Simulation summary

* orthorhombic barium disilicide, at 6 GPa: r2SCAN meta-GGA cell volume per atom 26 Å3/atom [lab value: BaSi2 (Pnma) at ambient pressure: volume 29.03 Å³/atom (diffraction)]
* hexagonal Cu3Sn (space group P6_3/mmc): SG4 cell volume per atom 14 Å3/atom [lab value: Cu3Sn (Cmcm): volume 14.29 Å³/atom (293 K, diffraction)]